Simulation summary

CsMnSe2 (C2/c, monoclinic) by r²SCAN+rVV10 -> separation of the two highest valence bands in the VBM spin channel 0.04 eV
Zr6Si2P (P-62m, hexagonal) by r2SCAN meta-GGA -> shear modulus G 81.9 GPa, Young's modulus 205 GPa, Poisson ratio (ν) 0.25, ρ_calc 6.04 g/cm3, bulk modulus 137 GPa, universal elastic anisotropy (AU) 0.13
La8FeGa2 (C2/m, monoclinic) by r2SCAN meta-GGA -> atomic volume 30 Å³/atom
Ag5ZnSn (P4/mmm, tetragonal) by r2SCAN meta-GGA -> real part of the dielectric function at 633 nm -16, imaginary permittivity ε″ at 633 nm 6.4
Th6Mn23-type Zr6Fe23 by r2SCAN meta-GGA -> ΔEf -0.1 eV per atom
Cu8Ge3 (C2/m, monoclinic) by r2SCAN meta-GGA -> ħω_p (intraband, unscreened) 6.52 eV, minimum unscreened plasma energy over polarizations 5.61 eV, position of the lowest plasmon resonance 17.40 eV, localized surface plasmon resonance quality factor −ε1/ε2 at 633 nm 1.2, opaque-surface solar absorptance α_sol 24 %, fraction of daylight transmitted by a 10-nm-thick film 31 %
BaMgSbF7 (P2_1/c, monoclinic) by r²SCAN shifted to the HSE06 gap -> refractive index n (λ → ∞) 1.58, optical dielectric constant 2.49, refractive index n (λ = 589 nm) 1.60, Δn(λ → ∞) 0.013, Δn at 589 nm 0.015, Vd 47
MgCoBr4 (C2/m, monoclinic) by r²SCAN+U+rVV10 -> electron effective mass along the b axis 16 mₑ
ScMnB4 (P6/mmm, hexagonal) by r2SCAN meta-GGA -> real part of the dielectric function at 633 nm 2.7, imaginary permittivity ε″ at 633 nm 16
Ag3F2 (I4/mmm, tetragonal) by r2SCAN meta-GGA -> ε2^inter(3 eV) 4.7, ε2^inter(5 eV) 2.9
Sb4O6I (C2/m, monoclinic) by r²SCAN+rVV10 -> antimony 5s density of states at the Fermi energy per eV per antimony atom 0.17, antimony 5p density of states at the Fermi energy per eV per antimony atom 0.098, oxygen 2p density of states at the Fermi energy per eV per oxygen atom 0.15, iodine 5p density of states at the Fermi energy per eV per iodine atom 0.75
Ti8CN4 (P-4m2, tetragonal) by r2SCAN meta-GGA -> titanium 3d density of states at the Fermi energy per eV per titanium atom 0.83, carbon 2p density of states at the Fermi energy per eV per carbon atom 0.17, nitrogen 2p density of states at the Fermi energy per eV per nitrogen atom 0.068
Fe3Al2Ge3 (P-1, triclinic) by r2SCAN meta-GGA -> elastic constant C24 27.7 GPa, elastic constant C25 4.0 GPa, elastic constant C26 -10.0 GPa, elastic constant C34 -8.5 GPa, elastic constant C35 7.3 GPa, elastic constant C36 15.3 GPa
defect chalcopyrite ZnGa2Se4 by r2SCAN meta-GGA -> rate of change of the band gap with pressure 69.9 meV/GPa, computed change in band gap per unit volumetric strain -3.10 eV, computed rate of change of the minimum vertical gap with the natural logarithm of volume -3.10 eV, bulk modulus 44.3 GPa; vs experiment: ZnGa2Se4 (defect stannite, I-42m): bulk modulus = 47 GPa (powder, 300 K, high-pressure X-ray diffraction)
Rb2TlSbF6 (R3) by r2SCAN meta-GGA -> mh (∥ ab) 1.6 mₑ, effective mass of holes in the c direction 2.5 mₑ
AgHg2AlS4 (I-42m, tetragonal) by r2SCAN meta-GGA -> shear modulus G 16.9 GPa, Young's modulus 46.5 GPa, Poisson ratio (ν) 0.38, ρ_calc 5.86 g/cm3, bulk modulus 63.2 GPa, universal elastic anisotropy (AU) 0.97